Calculated properties

Crystal, Space group, Case, Functional, Remark, Result, experimental value
SnGe3O8, C2/m, "neutral oxygen vacancy defect (site 2 of 3), supercell of 36 atoms", r²SCAN, -, computed widest band gap in the vicinity of the Fermi level 2.191 eV; computed electronic gap between occupied and empty levels 2.191 eV, -
YSc3In4N8, R3m, "oxygen-for-nitrogen substitution (site 2 of 8), 12.5% O doping", HSE06, -, computed widest band gap in the vicinity of the Fermi level 0.580 eV; computed electronic gap between occupied and empty levels 0.000 eV, -
AlPS2Se2, P222, "neutral aluminum vacancy defect (next to 4 S), supercell of 24 atoms", r2SCAN+D3(BJ)-ATM, -, computed widest band gap in the vicinity of the Fermi level 0.811 eV; computed electronic gap between occupied and empty levels 0.811 eV, -
iridium pernitride, P21/c, "niobium-for-iridium substitution, 6.25% Nb doping", GW (G0W0 from r2SCAN), -, computed widest band gap in the vicinity of the Fermi level 0.745 eV; computed electronic gap between occupied and empty levels 0.745 eV, -
indium arsenide, -, "tungsten-for-indium substitution, 1-in-16 replacement", TPSSh, "doubtful: the moment doesn't fit the electron count, so bands are partly filled on this k-mesh", computed widest band gap in the vicinity of the Fermi level 0.333 eV; computed electronic gap between occupied and empty levels 0.000 eV; total spin moment per cell 1.25 Bohr magnetons; maximum spin magnetic moment on a single atom 0.818 Bohr magnetons, "undoped InAs (zincblende, F-43m): band gap = 0.35 eV (298 K, direct)"
YSc4AlN6, Pm, -, r2SCAN+rVV10, -, computed widest band gap in the vicinity of the Fermi level 0.582 eV; computed electronic gap between occupied and empty levels 0.582 eV, -
Y2ScIn3Se6, C2/m, "cadmium-for-indium substitution (site 2 of 2), 1-in-12 replacement", DSH, -, computed widest band gap in the vicinity of the Fermi level 0.521 eV; maximum spin magnetic moment on a single atom 0.413 Bohr magnetons, -
SrV3O7, Pmmn, -, DD-r2SCANH, -, computed widest band gap in the vicinity of the Fermi level 4.453 eV; computed electronic gap between occupied and empty levels 4.453 eV; maximum spin magnetic moment on a single atom 1.041 Bohr magnetons, -
Pb7S3Se4, C2/m, "bromine-for-sulfur substitution (site 1 of 2), 1-in-9 replacement", HSE06, "doubtful: the k-mesh, or the interpolation on it, may be too coarse", computed widest band gap in the vicinity of the Fermi level 0.779 eV, -
FeSi-type RuGe, -, "manganese-for-ruthenium substitution, 1-in-16 replacement", PBEsol0, -, computed widest band gap in the vicinity of the Fermi level 1.007 eV; computed electronic gap between occupied and empty levels 1.007 eV; total spin moment per cell 5 Bohr magnetons; maximum spin magnetic moment on a single atom 4.096 Bohr magnetons, "undoped RuGe (B20 cubic, P213): band gap = 0.15 eV (ceramic, electrical resistivity)"
CaMgRuH6, F-43m, "iron-for-ruthenium substitution, 1-in-4 replacement", B3PW91, -, computed widest band gap in the vicinity of the Fermi level 4.069 eV; computed electronic gap between occupied and empty levels 4.069 eV, -
thortveitite-type indium germanate, C2/m, "selenium-for-germanium substitution, 1-in-8 replacement", evGW0@r2SCAN, -, computed widest band gap in the vicinity of the Fermi level 2.830 eV; computed electronic gap between occupied and empty levels 2.830 eV, undoped In2Ge2O7 (C2/m): band gap = 4.43 eV